Simulation summary

Crystal; Symmetry; Case; Theory; Remark; V/N [A^3/atom]; expt.
GeSiCSn; P3m1; ε_[0001] = +1.2%, uniaxial; MACE-MPA-0 (machine-learned potential); -; 18.8; -
Sr₂IrSnO₆; P4/mmm; -; DFT-PBE; -; 13.5; -
LiNbO3; Pna21; +2.4% biaxial strain in the (001) plane; DFT-PBEsol; -; 10.9; unstrained LiNbO3 (R3c): volume 10.62 Å³/atom (293 K, diffraction)
CdHg₂ZnS₄; Amm2; -; Stillinger-Weber (force field); -; 23.7; -
Fe₄CoPt₅; P4/mmm; ε_[100] = -0.75%, uniaxial; EAM (force field); -; 12.8; -
Li₂AgBi; Fm3̄m; -; RPBE; -; 19.9; Li2AgBi (F-43m): volume 19.10 Å³/atom (diffraction)
Zn2SSe; P3m1; at 2 GPa; PBE+D3; -; 20.4; -
Ga₅P₄As; R3m; -; DFT (LDA); -; 20.4; -
Ga₂AlAs₂Sb; Cm; -; PBE+D3; -; 25.4; -
FeCoNi6; P4/mmm; -; DFT-PBEsol; -; 10.5; -
PbZnSSe; P3m1; -; DFT (LDA); -; 26.4; -
NiPd₂In; F4̄3m; -; PBE+D2; -; 15.3; -
mu-Ta₇Fe₆; -; -; EAM (force field); -; 14.4; -
Zn₃InCrO₆; R3m; -; PBE+U; -; 12.4; -
YSi₂VO₈; I4̄m2; -; RPBE; -; 11.2; -
Sn2Si3CGe4; Imm2; +2% biaxial strain in the (001) plane; PET-OMAD-S (machine-learned potential); -; 21.6; -
H₂MnFeO₄; Pmc2₁; ε_[010] = -1%, uniaxial; PET-OMat-S (machine-learned potential); -; 8.9; -
Al₃As₂Bi; P3m1; -; DFT (LDA); -; 25.0; -
W₂MoSi₆; C222; at a pressure of 4 GPa; MACE-MPA-0 (machine-learned potential); -; 13.2; -
Cr₂NF; R3̄m; -; DFT-PBEsol; doubtful; 10.2; -
Li₂NbSe₂; P4̄m2; P4̄m2 chemical order, 33% hetero-pairs; DFT-PBEsol; -; 20.1; -
Al₂InGaO₆; P6̄m2; -; MACE-MPA-0 (machine-learned potential); -; 11.2; -
MgSO4; Cmcm; -0.75% uniaxial strain along [010]; DFT-r2SCAN; -; 10.9; unstrained MgSO4 (Cmcm): volume 11.03 Å³/atom (300 K, diffraction)
ZnSnO2; P4mm; -; vdW-DF2; -; 18.3; -